Simulation summary

Calculations on B2 TiRu with RPBE yield a DOS within ~0.2 eV of E_F of 0.257 states/eV per atom and a ⟨v_F⟩ of 6.884 10⁵ m/s.

With DFT-LDA, we obtain for manganese molybdate (MnMoO4) in Cmmm, No. 65 (-0.5% biaxial strain in the (010) plane) a magnetic moment per atom of 0.4 Bohr magnetons per atom.

With DFT (PBEsol), we obtain for HfNbTi2Si4 in Pmmm, No. 47 (+1.6% biaxial strain in the (100) plane) a lattice parameter a of 3.571 Å, a unit-cell parameter b of 4.490 Å, a lattice parameter c of 7.709 Å, a crystallographic density D_x of 6.440 g/cc, an avg. NN distance r_NN of 2.613 Å and a shortest center-to-vertex distance in the Hf coordination polyhedron of 2.683 Å.

With rev-vdW-DF2, we obtain for tin(II) telluride (SnTe) in Pnma, No. 62 (remark: doubtful: the gap is so narrow that the bands may be crossed or inverted) a calculated min. direct gap of 0.506 eV. When SnTe (NaCl type, Fm-3m) is measured, the band gap is 0.18 eV (300 K).

Calculations on Ti4Co5Pt in P4/mmm, No. 123 with SevenNet-l3i5 (machine-learned potential) yield a bulk modulus of 170 GPa.

With DFT-LDA, we obtain for Au in Fm-3m a C44 of 40.11 GPa. As measured, it has a C44 of 42 GPa (fcc).

With TPSS, we obtain for Sc5AlN6 in P2/m (remark: doubtful: the gap is so narrow that the bands may be crossed or inverted) a calculated E_g of 0.1 eV.

With PBE+D3(BJ), we obtain for VReSe4 in P-6m2, No. 187 a DOS within ~0.2 eV of E_F of 0.784 states/eV per atom, a spin polarization P close to the Fermi level of -4.72 % and a largest on-site spin moment of 0.476 μB.

Calculations on PtMgPb in Imma, No. 74 with DFT (PBE) yield a DOS within ~0.2 eV of E_F of 0.340 states/eV per atom.

Calculations on GaAlSb2 in Cm with DFT (PBEsol) yield a cell volume per atom of 29 Å³ per atom.

With hybrid DFT (HSE06), we obtain for Cd3HgSe3Te in P3m1, No. 156 a calculated E_g of 0.5 eV.

Calculations on diiron carbide (Fe2C) in Pnnm, No. 58 with BLYP yield a magnetic moment per atom of 1.0 Bohr magnetons per atom. In experiments on Fe2C (ε), the saturation moment per atom is 1.15 μB.

Calculations on AlGa2N3 in Imm2, No. 44 with DFT (PBEsol) yield a cell volume per atom of 11 Å³ per atom.

With DFT (PBE), we obtain for CdSnF6 in R-3, No. 148 (+3% biaxial strain in the (0001) plane) (remark: doubtful) a lattice parameter a of 5.812 Å. Experimentally, unstrained CdSnF6 (R-3) has a = 5.37, c = 14.47 Å (diffraction).

With DFT (PBEsol), we obtain for InGaAsSb in R3m (-0.75% uniaxial strain along [11-20]) an elastic strain energy of 0.351 meV/atom and a stress along the uniaxial loading direction (positive for tension) of -0.556 GPa.

With MACE-MPA-0+D3(BJ) (machine-learned potential), we obtain for Sb2SSeTe in R3m, No. 160 (+1.5% biaxial strain in the (0001) plane) a cell volume per atom of 27 Å³ per atom.

Calculations on In3AsSb2 in Imm2, No. 44 (at 4 GPa) with vdW-DF-C09 yield a wavenumber of the lowest-lying optical phonon at the Brillouin zone centre (negative if imaginary) of 31.02 cm^-1.

With PET-MAD-S 1.6 (machine-learned potential), we obtain for Na2TiWO6 in P4/mmm, No. 123 a C44 of 70.61 GPa, a Poisson's ratio (Voigt–Reuss–Hill average) of 0.256, a polycrystalline longitudinal sound velocity of 7.583 km/s, a polycrystalline shear wave velocity of 4.341 km/s and an elastic-constant Debye temperature T_D of 636.0 K.

With DFT (r2SCAN), we obtain for HfNi4Sn in F-43m, No. 216 (-1% biaxial strain in the (001) plane) a cell volume per atom of 13 Å³ per atom.

Calculations on a sheet of MoSeTe with Stillinger-Weber (force field) yield an average in-plane Young's modulus of the sheet of 89.48 N/m.

With DFT (PBEsol), we obtain for BaSrIrO4 in I4mm, No. 107 a cell volume per atom of 14 Å³ per atom.

Calculations on gamma′-GaNi3 with DFT (PBEsol) yield a cell volume per atom of 11 Å³ per atom.

With Stillinger-Weber (force field), we obtain for an ultrathin sheet of Mo2S3Se (-0.5% biaxial strain in its plane) an elastic strain energy of 0.590 meV/atom and a mean in-plane 2D stress (positive = tensile) of -0.664 N/m.

With DFT (PBE), we obtain for NaLiIr2O4 in P2/m, No. 10 (+1.2% biaxial strain in the (010) plane) a lattice parameter a of 5.254 Å, a unit-cell parameter b of 3.201 Å, a lattice parameter c of 5.654 Å, a crystallographic density D_x of 8.954 g/cc, an avg. NN distance r_NN of 2.163 Å and a shortest center-to-vertex distance in the Ir coordination polyhedron of 2.085 Å.

Calculations on Cu3In in Pm-3m, No. 221 with DFT (r2SCAN) yield a cell volume per atom of 14 Å³ per atom.

Calculations on Cd3HgZnSe5 in P1, No. 1 (Cm order with 33% unlike pairs) with DFT (PBEsol) yield a calculated E_g of 0.2 eV.

With r2SCAN+rVV10, we obtain for AlTlNP in P3m1, No. 156 a DOS within ~0.2 eV of E_F of 0.423 states/eV per atom and a ⟨v_F⟩ of 5.454 10⁵ m/s.

Calculations on YGaO3 in P3m1, No. 156 with MACE-MPA-0+D3(BJ) (machine-learned potential) yield a C44 of 63.59 GPa, a Poisson's ratio (Voigt–Reuss–Hill average) of 0.341, a polycrystalline longitudinal sound velocity of 5.106 km/s, a polycrystalline shear wave velocity of 2.508 km/s and an elastic-constant Debye temperature T_D of 360.7 K.

Calculations on SrEu3O4 in Pm-3m, No. 221 with r2SCAN+rVV10 yield a magnetic moment per atom of 2.6 Bohr magnetons per atom.

With DFT (r2SCAN), we obtain for GeSiO4 in P321, No. 150 (-2.4% biaxial strain in the (0001) plane, other dimensions held) an electron band mass of 0.56 m_e.

Calculations on AlGa3N4 in Pm with HSE06@PBE yield a calculated E_g of 3.7 eV. In experiments on Al0.25Ga0.75N (alloy, amorphous), the optical gap is 4.1 eV (film, from transmission cutoff near 300 nm, UV-visible transmission).

Calculations on an ultrathin sheet of Ge2SSe (+1% biaxial strain in its plane) with DFT (PBEsol) yield a wavenumber of the lowest-lying optical phonon at the Brillouin zone centre (negative if imaginary) of 74.51 cm^-1.